Simulation summary

r²SCAN gives the neutral point defect V_Cu in CuMg6Sb [Amm2] (cell size N_atoms = 32) a N(E) within ~0.4 eV of EF of 0.333 states/eV per atom. MACE-MPA-0+D3(BJ) (machine-learned potential) predicts that the neutral point defect In_Ga (site 2 of 2) in ordered In0.2Ga0.8P [Imm2] (supercell size: 30 atoms, reference: pure elements) has a ΔEf of 0.62 eV. r²SCAN predicts that RuNi2Si6 [Immm] (remark: doubtful: it includes the strain energy of another functional's geometry) has a formation energy of -0.39 eV/atom. r²SCAN gives a (111)-oriented film of IrSi2 (thickness ≈ 10 Å, Al substituted for the outermost Si) a N(E) within ~0.2 eV of EF of 0.380 states/eV per atom. When GaCuSe2 (I-42d) is measured, the volume is 21.76 Å³/atom (293 K, diffraction). GGA-PBE gives chalcopyrite GaCuSe2 a volume of 22.8 A^3/atom. PBE+D3 gives alpha-cristobalite-like CO2 [P41212] a formation energy of -0.97 eV/atom. GLLB-SC gives ordered Mg0.5Zn0.5F2 [P-421m] a theoretical energy gap of 8.42 eV. LAK gives the neutral point defect V_Sb (site 2 of 2) in In3AsSb2 [P3m1] (cell size N_atoms = 24) (remark: doubtful) a N(E) within ~0.4 eV of EF of 0.143 states/eV per atom. GGA-PBE gives the (11-20) face of NbHfCN [R3m] (4.8 Å thick) a surface energy σ of 2.92 J/m2. vdW-DF-C09 predicts that a 2D form of ordered GaSe0.5S0.5 [P-3m1] (1-layer) (remark: doubtful: it includes the strain energy of another functional's geometry) has a formation energy of -0.61 eV/atom. PET-OMat-S (machine-learned potential) gives the neutral point defect Cu_Cr in CrCuS2 [R3m] (supercell size: 28 atoms, reference: pure elements) a ΔEf of 1.53 eV. GGA-PBE gives Ta4SiC3 [Pm-3m] a formation energy of -0.13 eV/atom. PBE+D3(BJ) predicts that the neutral point defect V_In in ordered In0.5Al0.5Sb [I-42d] (supercell size: 32 atoms, reference: pure elements) (remark: doubtful) has a ΔEf of 2.36 eV. GGA-PBEsol gives a neutral Ti vacancy in Cu2CdTiS4 [I-42m] (32-atom cell) an average outward displacement of the defect's nearest neighbors of -0.139 Å and a maximum host-atom displacement Δr_max of 0.215 Å. Experiment gives SnS (Pnma) an electron affinity of 3.65 eV (single crystal, 300 K, XPS and IPES). GGA-PBEsol predicts that the (010) face of SnS [Pnma] (4.0 Å thick) has an electron affinity (EA) of 3.98 eV. GGA-PBE gives Ti2HfSrBa2O9 [P3m1] a lattice parameter a of 5.734 Å and a unit cell dimension c of 7.038 Å.